* Al4PAs2Sb in R3m, +1% uniaxial strain along [0001]: r2SCAN energy relative to the unstrained cell 0.996 meV/atom, uniaxial stress, positive in tension 1.340 GPa
* NiPdSi2 in P21: PET-OMat-S (machine-learned potential) volume 13 Å³ per atom
* As2Si3O9 in P63/m: HSE06@PBE computed smallest direct gap 6.551 eV
* MgZnO₂ in C2/m, +1.5% biaxial strain parallel to (001): PBEsol computed smallest direct gap 2.176 eV; vs experiment: MgZnO2 (alloy, P63mc): band gap = 4.5 eV (film)
* Rb₂TaNbS₆ in Fm3̄m: PET-MAD-S 1.6+D3(BJ) (machine-learned potential) (remark: without LO-TO splitting) highest zone-center phonon 464 cm⁻¹
* alpha-GeSe: LDA (remark: doubtful: it includes the strain energy of another functional's geometry) energy relative to the rocksalt structure 23.98 meV/atom
* Sr₂HfPbO₆ in P4/mmm: r2SCAN formation energy -2.7 eV per atom
* MnNi₂Ge in Fm3̄m, at the lattice parameters of MnNi₂Sb: PBEsol mean distance to the nearest neighbour 2.583 Å, mean distance from the Ge site to its 8 nearest neighbours 2.583 Å
* CoNi₇Ge₄Si₄ in Pm: PBEsol formation energy -0.5 eV per atom
* SnGe₂O₆ in C2: LDA (remark: doubtful: it relaxed to a cell whose proportions differ from the given one's by over 8%) volume 13 Å³ per atom
* zinc blende LiBr: PBE+D3 Poisson's ratio (Hill average) 0.371, longitudinal speed of sound in a polycrystal 3.286 km/s, transverse speed of sound in a polycrystal 1.488 km/s, elastic Debye temperature 172.4 K; vs experiment: LiBr (Fm-3m): longitudinal speed of sound = 3.62 km/s (298 K), Debye temperature = 248 K (from elastic constants); LiBr (rock salt, Fm-3m): Poisson's ratio = 0.259 (300 K, Hill average of single-crystal elastic constants, ultrasonic pulse), transverse speed of sound = 2.059 km/s (300 K, Hill average of single-crystal elastic constants, ultrasonic pulse)
* Sn₂Pb₃Si₃ in R3m, -2% biaxial strain parallel to (0001): PBEsol computed band gap 0.0 eV
* IrCo5 in Cmmm: LDA magnetic moment 1.1 μB per atom
* In3Sb in Fm-3m: PET-OMAD-S (machine-learned potential) elastic constant C11 33.46 GPa, elastic constant C12 48.22 GPa, elastic constant C44 15.49 GPa
* TiO₂ in P4₂/nmc: MS2 volume 10 Å³ per atom; vs experiment: TiO2 (P42/mnm): volume = 10.38 Å³/atom (diffraction)
* ZrSnSe4, sheet, +2% biaxial strain in its plane: PW91 computed band gap 0.0 eV
* PdCdSi in Fmmm: PBEsol lattice constant a 5.468 Å, lattice constant b 7.932 Å, lattice constant c 9.219 Å, density 8.204 g/cm³, mean distance to the nearest neighbour 2.643 Å, shortest distance from Pd to its first shell of neighbours 2.595 Å
* CuFeOTe in P4/nmm, +2.4% biaxial strain parallel to (001): rev-vdW-DF2 magnetic moment 0.9 μB per atom
* KBiCrO3 in Imm2: HSE06 largest spin moment on one atom 2.575 μB
* L11 PtCu, -1% biaxial strain parallel to (0001): PBE strain normal to the (0001) plane 0.803 %
* CdZn3Se4 in Amm2: HSE06@PBE computed band gap 2.0 eV; vs experiment: CdZn3Se4 (alloy, F-43m): band gap = 2.46 eV (film, 15 K, photoluminescence)
* CdCoF₄ in Cmmm: HSE06 computed band gap 3.5 eV
* InGaAl₂O₆ in R3, uniaxially strained by +3% along [112̄0]: PBEsol lattice constant c 13.26 Å, density 5.644 g/cm³, mean distance to the nearest neighbour 1.916 Å, shortest distance from Al to its first shell of neighbours 1.868 Å, longest distance from Al to its first shell of neighbours 2.038 Å, mean transverse strain -0.803 %
* WMoO6 in P4cc, +1.5% uniaxial strain along [001], other dimensions held: PBEsol energy relative to the unstrained cell 1.036 meV/atom, uniaxial stress, positive in tension 1.963 GPa
* SrSnO₃ in P4/mbm, +0.8% biaxial strain parallel to (001): PBE computed band gap 1.3 eV; vs experiment: unstrained SrSnO3 (perovskite, Pnma): optical gap = 4.06 eV
* Li2Co3Ni3C2 in P-4m2, on the lattice of Mg2Co3Ni3C2: PBEsol magnetic moment 0.1 μB per atom
* CrSi2 in P6422: PET-MAD-S 1.6 (machine-learned potential) volume 12 Å³ per atom; vs experiment: volume = 12.02 Å³/atom (diffraction)
* ScGeSbTe₄ in P2: PET-OMat-S (machine-learned potential) highest zone-centre vibration of the computed cell 199.6 cm⁻¹, energy relative to the F222 order 10.56 meV/atom
* greenockite (CdS), -1.5% biaxial strain parallel to (0001): HSE06 computed band gap 2.1 eV; vs experiment: unstrained CdS (P63mc): band gap = 2.4 eV (bulk)
* NaAs in P4/mmm: PBEsol (remark: without LO-TO splitting) highest zone-center phonon 220 cm⁻¹
* Ba₂HfZrO₆ in P4/mmm, -1.5% strain along the [110] axis, no transverse cell relaxation: PBEsol energy relative to the unstrained cell 3.408 meV/atom, uniaxial stress, positive in tension -4.709 GPa
* GaAl2PAs2 in P3m1, -0.5% uniaxial strain along [0001]: PBEsol energy relative to the unstrained cell 0.246 meV/atom, uniaxial stress, positive in tension -0.667 GPa